{"compound": "YZr5O12", "space_group": "P1, #1", "method": "r2SCAN", "spontaneous polarization Ps [μC/cm2]": 115, "barrier height for polarisation switching, upper bound [meV atom⁻¹]": 246, "intrinsic coercive field Ec (upper bound) [MV/cm]": 110, "nonpolar reference energy per atom above the polar state [meV atom⁻¹]": 137}
{"compound": "BaSrSiS4", "space_group": "P21/m, #11", "system": "at 300 K", "method": "r2SCAN+rVV10", "κ_lat (a axis) [W/m·K]": 0.53, "phonon thermal conductivity along b [W/m·K]": 0.72, "LTC along the c-axis [W/m·K]": 0.82}
{"compound": "BaYCuTe2Se", "space_group": "Cmcm", "method": "r2SCAN and r2SCAN+rVV10", "high-frequency dielectric constant": 7.89, "ionic part of the relative permittivity": 6.62, "real part of the refractive index": 2.81, "birefringence Δn": 0.131, "electronic zero-frequency reflectivity R(0)": 0.226, "electronic polarizability [Å³ per formula unit]": 28.6}
{"compound": "Ca3Rh(CN)3", "space_group": "P63/m", "method": "r2SCAN with spin–orbit coupling", "remark": "The undoped crystal's own electrons and holes change the coefficient by 10 μV/K or more up to 10¹⁸ per cm³ at 600 K and up to 10¹⁹ at 900 K, and the second set's often at heavier doping and lower temperature too. Those values, of which some even have their sign reversed, hang on the gap, and on giving electrons and holes the same relaxation time. r2SCAN usually makes a gap too narrow. HSE06 gives these bands a gap of 1.29 eV", "undoped electrical conductivity over relaxation time at 600 K [×10¹⁸ per Ω m s]": 0.0045, "undoped electrical conductivity over relaxation time at 900 K [×10¹⁸ per Ω m s]": 0.11}
{"compound": "Ni6BP2", "space_group": "P-62m, #189", "method": "r2SCAN", "Drude plasma energy [eV]": 3.8, "Fermi-surface rms of the electron group velocity [×10⁶ m/s]": 0.51, "logarithmic average phonon frequency ω_log [meV]": 21, "ħω̄_2 [meV]": 29, "λ⟨ω²⟩ [meV²]": 130, "phonon energy ħω where cumulative λ(ω) reaches λ/2 [meV]": 22}
{"compound": "ReO2F3", "space_group": "P21/c", "system": "electrons", "method": "HSE06 with spin–orbit coupling", "remark": "The electrons are so heavy that they may hop rather than move in bands, which the calculation assumes", "S (900 K, doping 1e+18 cm⁻³) [μV K⁻¹]": -867, "S (900 K, doping 1e+19 cm⁻³) [μV K⁻¹]": -669, "S (900 K, doping 1e+20 cm⁻³) [μV K⁻¹]": -470, "S (900 K, doping 1e+21 cm⁻³) [μV K⁻¹]": -271}
{"compound": "Cd2Sn2SbP3", "space_group": "C2, #5", "system": "holes", "method": "HSE06 with spin–orbit coupling", "S (900 K, doping 1e+18 cm⁻³) [μV K⁻¹]": 568, "S (900 K, doping 1e+19 cm⁻³) [μV K⁻¹]": 446, "S (900 K, doping 1e+20 cm⁻³) [μV K⁻¹]": 261, "S (900 K, doping 1e+21 cm⁻³) [μV K⁻¹]": 117}
{"compound": "Cu2MgIn2S5", "space_group": "Cm, #8", "method": "r2SCAN", "rms atomic displacement of copper per Cartesian direction at 0 K [angstrom]": 0.056, "rms atomic displacement of magnesium per Cartesian direction at 0 K [angstrom]": 0.060, "rms atomic displacement of indium per Cartesian direction at 0 K [angstrom]": 0.041, "rms atomic displacement of sulfur per Cartesian direction at 0 K [angstrom]": 0.052}
{"compound": "RuAsP", "space_group": "Pmn21, #31", "system": "electrons", "method": "HSE06 with spin–orbit coupling", "S (600 K, doping 1e+18 cm⁻³) [μV K⁻¹]": -590, "S (600 K, doping 1e+19 cm⁻³) [μV K⁻¹]": -393, "S (600 K, doping 1e+20 cm⁻³) [μV K⁻¹]": -207, "S (600 K, doping 1e+21 cm⁻³) [μV K⁻¹]": -69}
{"compound": "orthorhombic CoTe2", "method": "r2SCAN", "frequency of the highest phonon mode [cm⁻¹]": 220, "average phonon frequency [cm⁻¹]": 140, "first-moment Debye temperature [K]": 269, "largest gap in the vibrational density of states (VDOS) [cm⁻¹]": 12, "vibrational energy at 0 K [meV atom⁻¹]": 26.0, "gravimetric heat capacity at constant volume (298 K) [J g⁻¹ K⁻¹]": 0.228, "expt.": "Debye temperature = 273 K (from heat capacity below 7 K, on a single crystal)"}
{"compound": "Zr2B", "space_group": "R-3m", "method": "r2SCAN", "superconducting Tc (mu* = 0.10) [K]": 2.5, "superconducting Tc (mu* = 0.16) [K]": 0.91}
{"compound": "Ga2SiS", "space_group": "I-42d", "method": "r2SCAN with spin–orbit coupling", "intrinsic electron or hole concentration at 900 K [per cm³]": 8e+15}